DFT results

| Formula | Symmetry | System | Functional | Remark | Result | measured |
|---|---|---|---|---|---|---|
| PdCeMg | P-62m | Cu dopant on a Pd site (9-fold site), sublattice concentration 1/9 | SevenNet-l3i5 (machine-learned potential) | - | substitution energy 1.33 eV | - |
| AuScGe | F-43m | (110) slab, 8.9-Å-thick slab | PBE+rVV10L | doubtful: it includes the strain energy of another functional's geometry | specific surface energy 1.57 J/m2 | - |
| NaNO2 | Imm2 | (010) surface, 5.5 Å film | GGA-PBE | - | nearest-neighbor distance averaged over all atoms 1.536 Å; slab thickness between the outermost nuclei 4.819 Å; minimum distance between any two atoms 1.244 Å | - |
| Al4CuW | Cmme | (110) slab, 6.7-Å-thick slab | PET-MAD-S 1.6 (machine-learned potential) | - | specific surface energy 1.51 J/m2 | - |
| SiO2 (silica) | P1 | N dopant on an O site (site 5 of 8), 12.5% N doping | PBEsol+D3(BJ) | - | calculated maximum bandgap in the neighbourhood of the Fermi energy 4.233 eV; calculated E_gap (HOMO-LUMO) 0.515 eV | undoped SiO2 (amorphous): band gap = 8.9 eV (approximate) |
| δ-gallium selenide | P6_3mc | sheet, 2L | r²SCAN+D3(BJ) | - | calculated energy gap 2.04 eV | GaSe (P63mc): band gap = 2.3 eV (film, 3 layers, 77 K, scanning tunnelling spectroscopy) |
| wurtzite gallium nitride | - | (10-10) slab, 8.3-Å-thick slab | GGA-PBEsol | - | specific surface energy 1.75 J/m2 | - |
| CuPt-ordered Ga2PAs | R3m | (11-20) slab, 8.0-Å-thick slab | GGA-PBE | - | electron affinity (EA) 4.08 eV | - |
| AlGa2P2As | P3m1 | Si dopant on a P site (next to 3 Al and 1 Ga), sublattice concentration 1/8 | GGA-PBEsol | doubtful | net spin magnetisation per cell 0.000 μ_B; highest spin magnetic moment among all atomic sites 0.000 μ_B | - |
| zincblende indium bismuthide | - | (110) slab, 7.1-Å-thick slab | GGA-PBEsol | - | specific surface energy 0.35 J/m2 | - |
| Al2PAs | P3m1 | Te dopant on an As site, sublattice concentration 1/9 | rSCAN | doubtful: it includes the strain energy of another functional's geometry | substitution energy 1.65 eV | - |
| CrMo3C2N2 | P-3m1 | - | GGA-PBEsol | doubtful | bulk modulus B_0 379 GPa | - |
| fcc scandium | - | (111) slab, 5.4-Å-thick slab | SCAN | - | work function 3.69 eV | Sc (hcp, P63/mmc): work function = 3.5 eV |
| Sn3Pt2 | P6_3/mmc | Bi dopant on a Sn site (6-fold site), 5.56% Bi doping | GGA-PBE | - | D(E) averaged from about 0.4 eV below to about 0.4 eV above E_F 0.359 states/eV per atom | - |
| GeSi5 | P-3m1 | P dopant on a Ge site, sublattice concentration 1/8 | r²SCANh | - | calculated maximum bandgap in the neighbourhood of the Fermi energy 0.489 eV; calculated E_gap (HOMO-LUMO) 0.000 eV | - |
| BN (boron nitride) | P-6m2 | sheet, 4L | DFT-LDA | - | calculated energy gap 4.16 eV | BN (P-6m2): optical gap = 5.83 eV (film, 1 layer, UV-vis absorption) |
| MoW3 | Cmmm | (010) slab, 9.0-Å-thick slab | GGA-PBE | - | D(E) averaged from about 0.2 eV below to about 0.2 eV above E_F 0.793 states/eV per atom | - |
| ZrHfSiGeO8 | I-4 | - | PBE0@PBE | - | calculated energy gap 6.88 eV | - |
| In2Si2O7 | C2/m | (110) surface, 15.7 Å film | GGA-PBEsol | - | electron affinity (EA) 5.19 eV | - |
| TiZrSi2 | Pmn2_1 | (110) slab, 9.7-Å-thick slab | GGA-PBE | doubtful: it includes the strain energy of another functional's geometry | specific surface energy 1.83 J/m2 | - |
| RuRe | P-3m1 | (10-10) slab, 4.8-Å-thick slab | GGA-PBEsol | doubtful: it includes the strain energy of another functional's geometry | specific surface energy 3.32 J/m2 | - |
| NbTaHfC3 | Imm2 | (010) slab, 9.0-Å-thick slab | GGA-PBE | - | work function 3.40 eV | - |
| C | Fd-3m | (111) surface, 18.6 Å film, hydrogen-capped | DFT-LDA | - | electron affinity (EA) 1.02 eV | - |
| GeAsSe | Pnna | sheet, 1 layer | revPBE+D3(BJ) | - | ionization energy 5.55 eV | - |